Crystal	Space group	System	Theory	Remark	Result	experiment
rock-salt magnesium monosulfide	Fm-3m, #225	-	DFT (PBEsol)	-	electron band mass 0.34 m0	-
Li2TiF6	P42/mnm	-1.5% uniaxial strain along [100], other dimensions held	DFT (PBE)	-	avg. NN distance rNN 1.921 Å; minimum first-shell coordination distance d_min of Li 2.033 Å; longest Li bond length in the first coordination shell 2.113 Å	-
SeTeZn2	P3m1, #156	-	GW (G0W0@PBEsol)	-	calculated minimum direct energy gap 1.288 eV	ZnSe0.5Te0.5 (alloy, F-43m): band gap 2.12 eV
PdGeAs	F-43m	on the lattice of NiGeAs	DFT-LDA	without LO-TO splitting	highest optical phonon frequency at Γ 235 cm-1	-
Al2SSe2	P3m1, #156	under 3 GPa	PBE+D3(BJ)	-	cell volume per atom 19.0 Å3/atom	-
MnSnSe3	R3	-1% uniaxial strain along [0001]	DFT (PBEsol)	-	net spin moment 0.69 μB per atom	-
TiSSe	-	sheet, +1.2% uniaxial strain in its plane, at right angles to a shortest lattice vector	DFT (PBEsol)	-	WF 5.51 eV	-
barium nickel phosphide BaNi2P2	I4/mmm, #139	-	DFT (PBE)	-	cell volume per atom 18.7 Å3/atom	-
tungsten triselenide	P4/ncc, #130	-	DFT (PBEsol)	without LO-TO splitting	highest optical phonon frequency at Γ 344 cm-1	-
Co2In2O5	P63/mmc	-	r2SCAN meta-GGA	-	net spin moment 0.00 μB per atom	-
strontium titanium trioxide	P4mm, #99	+0.8% biaxial strain parallel to (001)	rigid-ion Morse (force field)	doubtful	strain energy 1.215 meV atom⁻¹; mean biaxial stress (tension positive) 1.981 GPa	-
MgMnSe2	Cm	+1.5% biaxial strain in the (001) plane, other dimensions held	DFT (PBE)	-	maximum atom-resolved spin moment 4.362 μ_B; strain energy 3.687 meV atom⁻¹; mean biaxial stress (tension positive) 1.497 GPa	-
hexagonal tantalum disilicide	-	+1.5% uniaxial deformation along [1-100]	PET-OMAD-S (machine-learned potential)	-	cell volume per atom 14.4 Å3/atom	unstrained TaSi2 (P6422): volume 14.47 Å³/atom (diffraction)
lithium mercury oxide Li6HgO4	P42/nmc, #137	-	LDA (VWN)	-	calculated band gap Eg 1.80 eV	-
TaW4Mo3	Cmmm	+2% uniaxial strain along [010]	r2SCAN meta-GGA	-	longest Mo bond length in the first coordination shell 2.795 Å; average lateral strain -0.554 %	-
silicon(IV) bromide	P21/c, #14	-1.5% uniaxial deformation along [001]	HSE06 hybrid DFT	-	calculated minimum direct energy gap 5.391 eV	-
strontium aluminum zirconium oxide SrAl2ZrO6	I-42m, #121	under 2.5 GPa	MACE-MPA-0 (machine-learned potential)	-	cell volume per atom 10.3 Å3/atom	-
barium manganese copper arsenide BaMnCu9As4	C2/m, #12	-	DFT (PBE)	-	a-axis lattice constant 23.93 Å; unit-cell parameter b 4.040 Å; lattice constant c 9.932 Å; β angle of the conventional unit cell 94.40 °	-
FNV	Cmmm, #65	-	DFT (PBE)	not the ground state	density of states N(E) averaged over approximately EF ± 0.2 eV 0.344 states/eV per atom; spin polarisation in the vicinity of the Fermi level 98.85 %; maximum atom-resolved spin moment 1.424 μ_B	-
GeY2Sb2Te7	P3m1	-	DFT-LDA	-	cell volume per atom 30.5 Å3/atom	-
Ge4STe3	Pm, #6	-	HSE06@PBE	-	calculated band gap Eg 0.61 eV	-
intermetallic Cu3Co	Fm-3m, #225	-	DFT (PBE)	not the ground state	calculated band gap Eg 0.00 eV	-
berlinite (AlPO4)	P3121	+3% uniaxial strain along [11-20], other dimensions held	DFT-LDA	-	electron band mass 0.51 m0	-
ZrSi2O6	C222	-2% uniaxial strain along [100]	DFT (PBE)	-	calculated minimum direct energy gap 5.154 eV	-
HfGeSi2O8	C2	-	SevenNet-l3i5+D3(BJ) (machine-learned potential)	-	lowest optical phonon frequency at Γ (imaginary shown as negative) 58.91 cm-1	-
lutetium scandium indium nitride Lu2ScInN4	I-4m2, #119	-	DFT (PBEsol)	-	a-axis lattice constant 4.647 Å; lattice constant c 9.266 Å; mass density 9.388 g/cc; avg. NN distance rNN 2.283 Å; minimum first-shell coordination distance d_min of Sc 2.261 Å; longest Sc bond length in the first coordination shell 2.324 Å	-
titanium vanadium tin sulfide TiVSnS6	-	two-dimensional crystal, biaxial in-plane strain ε = -1%	PET-OMat-S (machine-learned potential)	-	strain energy 1.786 meV atom⁻¹; mean in-plane stress (σxx + σyy)/2 (negative in compression) -0.837 N/m	-
CuAlTe2	-	sheet	optB88-vdW	-	electron band mass 0.20 m0	-
Co2HfSi2	I4/mmm	-1.5% biaxial strain in the (001) plane	MACE-MPA-0 (machine-learned potential)	-	cell volume per atom 13.3 Å3/atom	-
indium aluminum arsenide In2AlAs3	I-4m2, #119	-1.2% biaxial strain parallel to (110)	DFT (PBE)	without LO-TO splitting	highest optical phonon frequency at Γ 335 cm-1	-
SrInVO4	I4mm	at 7.5 GPa	r2SCAN meta-GGA	doubtful: the cells may be in different spin or electronic states, so their differences needn't come from the stated change	density of states N(E) averaged over approximately EF ± 0.2 eV 0.295 states/eV per atom	-
ZrTiN2O	Cm	at 10 GPa	DFT (PBEsol)	-	calculated band gap Eg 1.22 eV	-